Computed values

ZrTiP2Cl2, Ga incorporated on the Ti sublattice in a sheet, substituted fraction x = 1/6 | HSEsol (remark: doubtful) | electron affinity: 5.91 eV
lonsdaleite (carbon) in P6_3/mmc, no. 194, (0001) face, 10.4 Å layer with hydrogen surface passivation | HSE06@PBE | electron affinity: 0.69 eV
Ga4AlP5 (gallium aluminum phosphide) in R3m, no. 160, (11-20) face, 3.8 Å thick layer | LDA | electron affinity: 4.04 eV
Mg4CdS5 (magnesium cadmium sulfide) in R3m, no. 160, (11-20) face, 4.1 Å thick layer | revTPSS | electron affinity: 3.20 eV
In4Se3S in Cm, no. 8, 2D sheet, 2L | HSE06@PBE (remark: doubtful) | electron affinity: 4.23 eV
GaAlPSb in R3m, no. 160, (11-20) face, 8.3 Å thick layer | r²SCAN | electron affinity: 4.02 eV
Hg2SeTe in Pmc2_1, no. 26, (110) face, 11.6 Å thick layer | GGA-PBEsol | electron affinity: 4.70 eV
InGaS2 (indium gallium sulfide) in R3m, no. 160, 2D sheet, 2L | HSE06@PBE (remark: doubtful) | electron affinity: 4.51 eV
zinc-blende cadmium telluride in F-43m, no. 216, (110) face, 9.3 Å thick layer | GGA-PBE | electron affinity: 3.67 eV; vs experiment: CdTe (F-43m): electron affinity = 4.4 eV (approximate value)
CrSiTe3 (chromium silicon telluride) in R-3, no. 148, 2D sheet, layer count 1 | rVV10 | electron affinity: 4.58 eV
monoclinic hafnium dioxide in P2_1/c, no. 14, (010) face, 10.3 Å thick layer | LDA | electron affinity: 2.11 eV; vs experiment: HfO2 (phase not stated): electron affinity = 2.7 eV
rock-salt PbSe in Fm-3m, (110) surface, 11.0 Å film | HSE06 | electron affinity: 4.20 eV; vs experiment: PbSe (Fm-3m): electron affinity = 4.2 eV
CuGaSeTe in Cc, no. 9, (010) face, 12.3 Å thick layer | GGA-PBE | electron affinity: 3.95 eV
ZnCdO2 (zinc cadmium oxide) in P4/mmm, no. 123, (110) face, 9.2 Å thick layer | r²SCAN | electron affinity: 4.38 eV
Mn2NiPtCl8 (manganese nickel platinum chloride), 2D sheet | r²SCAN (remark: not the ground state) | electron affinity: 5.32 eV
3R-MoTe2 in R3m, sheet, 2 layers | r²SCAN (remark: doubtful) | electron affinity: 3.91 eV; vs experiment: MoTe2 (P63/mmc): electron affinity = 4.14 eV (film, 5.6 nm, UPS valence edge combined with the Tauc gap)
In2PAs in R3m, (11-20) surface, 8.6 Å film | PW91 | electron affinity: 4.14 eV
K3GaP2 in C2/c, (110) surface, 21.8 Å film | optB88-vdW | electron affinity: 2.60 eV
BiSb3Se4Te2 in Pm, no. 6, 2D sheet, 2L | LDA (remark: doubtful) | electron affinity: 4.86 eV
chalcopyrite copper indium telluride, (110) face, 8.7 Å thick layer | LDA | electron affinity: 4.11 eV
MgZnO2 in P4/mmm, (110) surface, 6.4 Å film | PBE+D3 | electron affinity: 3.33 eV
Si4H, sheet, with F for the outermost H | HSE06@PBE | electron affinity: 5.45 eV
ZnSe in P4/nmm, sheet, 1 layer | LDA | electron affinity: 3.95 eV; vs experiment: ZnSe (F-43m): electron affinity = 4.09 eV (300 K)
GaAl3Sb4 (gallium aluminum antimonide) in R3m, no. 160, (11-20) face, 10.9 Å thick layer | HSE06 | electron affinity: 4.13 eV